With HSE06+D3, we obtain for CuNb2HSe2S2 in Pmma, No. 51 a calculated band gap Eg of 0.76 eV. With HSE06, we obtain for WTe3O12 in R-3, No. 148 a calculated band gap Eg of 3.30 eV. Calculations on Fe8Al18Si5 in R-3 (start: r²SCAN) with GW (G₀W₀@r2SCAN) yield a calculated band gap Eg of 0.36 eV. With HSE06, we obtain for Tl2Ta3NbO11 in C2221 a calculated band gap Eg of 2.58 eV. Calculations on PbHfO3 (lead hafnate) in R3c, No. 161 with HSE06 yield a calculated band gap Eg of 4.02 eV. Experimentally, PbHfO3 (perovskite, Pbam) has a band gap of 3.4 eV (optical measurement). Calculations on Pt2TiO6 in Pbcn, No. 60 with r2SCAN+U yield a calculated band gap Eg of 1.44 eV. Calculations on TaNb2Bi in P4_2/mmc, No. 131 with r2SCAN+rVV10 yield a calculated band gap Eg of 0.00 eV. Calculations on Be2In2Al2SeS7 in P1, No. 1 with G0W0 with spin-orbit coupling yield a calculated band gap Eg of 3.85 eV. Calculations on LiGaWMo2O8 in Cmc21 with HSE06 yield a calculated band gap Eg of 2.62 eV. Calculations on Ag2Al7 in P-31m, No. 162 with r²SCAN yield a calculated band gap Eg of 0.00 eV. With HSE06, we obtain for Sr3As4 in Fdd2, No. 43 a calculated band gap Eg of 1.19 eV. With r2SCAN+rVV10, we obtain for Pt4Ge3Sb2Te3 in R3, No. 146 a calculated band gap Eg of 0.22 eV. Calculations on Na7Ca2Pd in P4/mmm, No. 123 with r²SCAN yield a calculated band gap Eg of 0.00 eV. Calculations on SrNi2As in R-3m, No. 166 with PBEsol yield a calculated band gap Eg of 0.00 eV. With HSE06, we obtain for LuBO3 (lutetium borate) in C2/c, No. 15 a calculated band gap Eg of 6.81 eV. With r2SCAN+U, we obtain for Sr7Mn4O15 in P21/c a calculated band gap Eg of 2.70 eV. Calculations on Cu3AgP8 in P1, No. 1 with r²SCAN yield a calculated band gap Eg of 0.94 eV. Calculations on Ca2CdBi2 in Pnma, No. 62 with HSE06 yield a calculated band gap Eg of 0.55 eV. Calculations on KMg2BiSe in Cmcm, No. 63 with r2SCAN+rVV10 yield a calculated band gap Eg of 1.74 eV. With DD-r2SCANH with spin-orbit coupling, we obtain for InGeP in Pmn2_1, No. 31 a calculated band gap Eg of 1.03 eV. With HSE06, we obtain for Zn2MnO3 in Cmc2_1, No. 36 a calculated band gap Eg of 1.98 eV. Calculations on MgZnSn3O8 in P6_3mc, No. 186 with HSE06 yield a calculated band gap Eg of 3.73 eV. Calculations on BiCdO2Br in Pnma, No. 62 with HSE06+D3 yield a calculated band gap Eg of 3.32 eV. Experimentally, BiCdO2Br (alloy, I4/mmm) has a band gap of 2.76 eV (nanostructure, diffuse reflectance). With HSE06, we obtain for Hf2Pt2InSb in I-42d a calculated band gap Eg of 1.18 eV.